DFT results

As2BaP in C2/m
functional: r2SCAN+rVV10
atomic volume: 26.7 Å³ per atom

AsSb3Te6 in P21/m
functional: r2SCAN+rVV10
atomic volume: 33.6 Å³ per atom

AuRh3Zn4 in Pmmm
functional: r2SCAN
atomic volume: 13.8 Å³ per atom

Mg2O15V8 in C2/c
functional: r2SCAN
atomic volume: 9.9 Å³ per atom

bridgmanite (MgSiO3) in Pnma
functional: r2SCAN+U
atomic volume: 8.1 Å³ per atom
measured: volume 8.12 Å³/atom (diffraction)

As3RbSn3 in Pnma
functional: r2SCAN+rVV10
atomic volume: 29.9 Å³ per atom

AgAlZn in P21/m
functional: r2SCAN
atomic volume: 15.7 Å³ per atom

CaF4In2 in I4/mmm
functional: rev-vdW-DF2
atomic volume: 17.5 Å³ per atom